Calculated properties

1. rhombohedral Al1 Cu1 S2 (space group R3m): DFT-PBE volume per atom 19 Å³ per atom; vs experiment: Al1 Cu1 S2 (I-42d): volume 18.57 Å³/atom (diffraction)
2. rhombohedral O6 Pb2 Sn1 Ti1 (space group R3m), +1% (0001) biaxial strain: PET-OMAD-S (machine-learned potential) volume per atom 13 Å³ per atom
3. monoclinic Ni2 O4 Pd1 Pt1 (space group C2/m), -1.2% (100) biaxial strain: DFT (LDA) largest Pd–ligand distance in the first coordination shell 1.972 Å, ε⊥ (normal to the (100) plane) 0.702 %
4. rhombohedral Cd1 I4 Pb1 (space group R-3m): PBE+rVV10L formation energy -0.8 eV per atom